DFT results

Zn5O2F6 in P4332 by HSE06 hybrid DFT -> calculated smallest direct gap 4.05 eV, mass density 4.77 g/cm^3, decomposition energy ΔE_d (compound minus competing phases) 49 meV/atom
Pb2TeO6 in P312, #149 by r²SCAN+rVV10 -> incompressibility 97 GPa
CuPt-ordered Ga0.5Al0.5As by r²SCANh -> calculated bandgap energy 1.9 eV
ScAg3Hg2 (001) surface in C2/m, #12 by r2SCAN meta-GGA -> vacuum work function 3.9 eV
Ni2Sn5 in P4/nmm, #129 by r2SCAN meta-GGA -> volume per atom 21 Å^3/atom
NiMnF8 in P-421m, #113, element: Li by r²SCAN+rVV10 -> calculated E_g (Li-filled) 0.36 eV
ZnBe2S3 in Imm2, #44 by a search for surface states (r²SCAN+rVV10) (remark: may differ on a face or cut of like energy) -> calculated band gap of the surface at the semilocal level 3.13 eV
Mg38GeO40 in P2/m, #10 by r2SCAN meta-GGA -> mass density 3.66 g/cm^3, decomposition energy ΔE_d (compound minus competing phases) 18 meV/atom, cohesive energy (E_coh) 5.23 eV/atom
Mg2Ga2Al4O11 (401) surface in C2/m, #12 by r2SCAN meta-GGA -> surface formation energy 1.1 J m⁻²
NaSc28As24Te8 in P-3m1, #164 by r²SCAN+rVV10 -> weighted surface energy γ̄ (Wulff shape) 0.45 J m⁻², dominant facet family's share of the equilibrium crystal shape (ECS) area 61 %, equilibrium morphology flatness 3.81, elongation of the equilibrium crystal shape 1, equilibrium morphology sphericity 0.66, 5 nm particle formation energy -1.392 eV/atom
NiPd3Sb4 in P2/m, #10 by OFR2 -> volume per atom 19 Å^3/atom
β′-molybdenum(VI) oxide by r²SCAN+U+rVV10 -> volume per atom 13 Å^3/atom; vs experiment: volume = 13.18 Å³/atom (diffraction)